Simulation summary

DFT (PBE) run on TlI (thallium(I) iodide) [Fm-3m], (001)-oriented surface, thickness t = 10.7 Å finished: ionisation energy = 5.37 eV [experiment: TlI (Cmcm): ionisation energy 5.6 eV (photoelectric emission)]
WC run on CdMoO6Te [P-421m], free-standing 2D crystal, 1 layer thick finished: ionisation energy = 8.10 eV
HSE06@PBE run on wurtzite MgTe [P63mc], (11-20) surface, 16.0 Å film finished: ionisation energy = 6.33 eV
PW91 run on Pb4Se4SnTe(11-20) surface [R3m], thickness t = 6.5 Å finished: ionisation energy = 4.46 eV
revPBE run on Ag2Se (silver(I) selenide) [P212121], (100)-oriented surface, thickness t = 4.5 Å finished: ionisation energy = 5.42 eV
r2SCAN meta-GGA run on KMgBi [P4/nmm], (100) surface, 12.2 Å film finished: ionisation energy = 3.66 eV
DFT-LDA run on HfO2 (hafnia), (100)-cut slab, approximately 12 Å thick, with Se on the outermost O sites finished: ionisation energy = 5.48 eV
vdW-DF-cx run on ordered W0.5Mo0.5Te2 [Cm], free-standing 2D crystal, 1 layer thick finished: ionisation energy = 4.84 eV
DFT-LDA run on AsPSe10Ti2Tl2 [Cm], free-standing 2D crystal, 2-layer finished: ionisation energy = 5.87 eV
DFT (PBEsol) run on Cs2S3 [Cmc21], (100) surface, 7.6 Å film finished: ionisation energy = 4.26 eV
DFT (PBE) run on Si [Ia-3], (110) surface, 7.1 Å film, hydrogen-capped finished: ionisation energy = 4.71 eV
r2SCAN meta-GGA run on rock-salt ScN [Fm-3m], (001) surface, 6.8 Å film finished: ionisation energy = 3.65 eV
DFT (PBEsol) run on InGaMgO4 [R3m], (11-20) surface, 8.4 Å film finished: ionisation energy = 6.03 eV
DFT (PBE) run on BaAl2Si2 [Pnma], (010) surface, 4.3 Å film finished: ionisation energy = 3.65 eV
RPBE run on h-MgO [P63/mmc], (10-10) surface, 9.1 Å film finished: ionisation energy = 5.08 eV [experiment: MgO (Fm-3m): ionisation energy 9.1 eV (UPS)]
PBE+D3(BJ) run on Na2HgO2, (110) film, about 7 Å thick, with Cu for the outermost Hg finished: ionisation energy = 4.34 eV
r2SCAN meta-GGA run on AsGa2N(11-20) surface [R3m], thickness t = 5.4 Å finished: ionisation energy = 5.13 eV
LDA+U run on ordered Hf0.5Ti0.5O2(100) surface [I-4m2], thickness t = 5.9 Å finished: ionisation energy = 6.81 eV
DFT (PBE) run on AgP2 [P21/c], (001) surface, 14.5 Å film finished: ionisation energy = 5.15 eV
PBEsol+D3(BJ) run on cotunnite-type barium bromide(001) surface, thickness t = 4.9 Å finished: ionisation energy = 7.32 eV
HSE03 run on Si2AsP, neutral P-on-As antisite (site 2 of 3) in a sheet, 36-atom cell (remark: doubtful) finished: ionisation energy = 6.04 eV
DFT-LDA run on PbI2 (lead(II) iodide), free-standing 2D crystal finished: ionisation energy = 6.38 eV
DFT (PBE) run on N3NaSi2(110) surface [Cmc21], thickness t = 14.3 Å finished: ionisation energy = 4.42 eV
PBEsol+D3 run on monoclinic InGaO3 [C2/m], (001) surface, 11.8 Å film finished: ionisation energy = 6.44 eV
DFT-LDA run on Cu2InAlSe4 [P-3m1], (11-20) surface, 9.9 Å film finished: ionisation energy = 5.64 eV
DFT (PBE) run on scandium yttrium aluminum oxide ScY2AlO6 [P-6m2], (11-20)-oriented surface, thickness t = 7.1 Å finished: ionisation energy = 5.11 eV
HSE06@PBE run on wurtzite aluminium phosphide(11-20) surface [P63mc], thickness t = 11.6 Å finished: ionisation energy = 6.24 eV
DFT (PBE) run on GaP (gallium(III) phosphide), (110)-oriented surface, thickness t = 15.6 Å finished: ionisation energy = 5.30 eV [experiment: ionisation energy 6.01 eV ((110) face)]
HSE06@PBE run on alpha-GeTe [R3m], (11-20) surface, 12.5 Å film finished: ionisation energy = 4.82 eV
HSE06@PBE run on zinc blende Si0.5Ge0.5(110) surface, H-capped slab of thickness 9.8 Å finished: ionisation energy = 4.85 eV
DFT (PBEsol) run on Al2NP(11-20) surface [P3m1], thickness t = 3.5 Å finished: ionisation energy = 5.78 eV
HSE06@PBE run on Al2O3 (aluminum oxide) [R-3], (11-20)-oriented surface, thickness t = 9.6 Å finished: ionisation energy = 8.66 eV